Simulation summary

A free-standing 2D crystal of ordered WSe₁.₅Te₀.₅ (+3.2% biaxial strain in its plane) was studied in WC, where its calculated smallest valence-to-conduction band gap at the same k-point equals 1.095 eV. Within GW (G0W0 from PBE), stishovite (SiO2) (P42/mnm) (+4.5% uniaxial strain along [110], other dimensions held) is found to have a calculated smallest valence-to-conduction band gap at the same k-point of 7.213 eV. Measurements on unstrained SiO2 (P42/mnm) find an optical gap of 8.75 eV (single crystal, 290 K, optical absorption threshold). ordered In₀.₂₅Al₀.₇₅As (#115) (on the lattice of GaAl3As4) was studied in HSE06@PBE, where its calculated smallest valence-to-conduction band gap at the same k-point equals 2.004 eV. AlB₄N₅ (#160) was studied in GGA-PBEsol, where its calculated smallest valence-to-conduction band gap at the same k-point equals 3.830 eV. Ag₂ZnSnS₄ (#121) was studied in r2SCAN+D3(BJ)-ATM, where its calculated smallest valence-to-conduction band gap at the same k-point equals 0.690 eV. Na3Cl2Br (P-6m2) (+1.5% biaxial strain in the (0001) plane) was studied in HSE06+D3(BJ), where its calculated smallest valence-to-conduction band gap at the same k-point equals 5.234 eV. Within GGA-PBEsol, elpasolite Cs₂LiLaBr₆ (#225) is found to have a calculated smallest valence-to-conduction band gap at the same k-point of 3.780 eV. Within rev-vdW-DF2, ordered Sn₀.₆₂₅Ge₀.₃₇₅O (#8) (at 1 GPa) is found to have a calculated smallest valence-to-conduction band gap at the same k-point of 1.766 eV. TiGeO₄ (#65) (-1.6% biaxial strain in the (001) plane) was studied in GGA-PBE, where its calculated smallest valence-to-conduction band gap at the same k-point equals 1.185 eV. Within rVV10, W₂MoS₆ (#156) is found to have a calculated smallest valence-to-conduction band gap at the same k-point of 1.408 eV. Within GGA-PBEsol, TaSbO5 (I4mm) (at 12 GPa) is found to have a calculated smallest valence-to-conduction band gap at the same k-point of 1.934 eV. Within HSE06@PBE, ordered Na₀.₂₅Li₀.₇₅H (#47) (-1.5% biaxial strain in the (100) plane) is found to have a calculated smallest valence-to-conduction band gap at the same k-point of 4.572 eV. ordered Mg₀.₂Zn₀.₈O (#166) was studied in r2SCAN+D3(BJ), where its calculated smallest valence-to-conduction band gap at the same k-point equals 2.039 eV. Experiment gives Mg0.2Zn0.8O (alloy, Fm-3m) a smallest direct gap of 4.73 eV (film, abstract says band gap). AgO₄I (#121) (+0.8% biaxial strain in the (001) plane) was studied in HSE06@PBE, where its calculated smallest valence-to-conduction band gap at the same k-point equals 2.451 eV. Within GW (G0W0 from PBEsol), HfZrSi₂N₄O₂ (#1) is found to have a calculated smallest valence-to-conduction band gap at the same k-point of 4.461 eV. Within HSE, Ta₃VO₁₀ (#6) is found to have a calculated smallest valence-to-conduction band gap at the same k-point of 3.078 eV.